Computed values

Crystal; Space group; Case; Theory; Average volume per atom [A^3/atom]; lab value
stannite-type copper zinc silicon sulfide; -; -; r2SCAN+SOC; 17.9; Cu2ZnSiS4 (Pmn21): volume 18.26 Å³/atom (296 K, diffraction)
HfTaIn4; P4/mmm; +2% biaxial strain in the (001) plane; HSE06; 23.0; -
ruthenium; -; -3% uniaxial strain along [11-20]; EAM (force field); 13.4; unstrained Ru (P63/mmc): volume 13.55 Å³/atom (diffraction)
Zn4SSeTe2; P3m1, No. 156; -; PET-MAD-S 1.6 (machine-learned potential); 24.8; -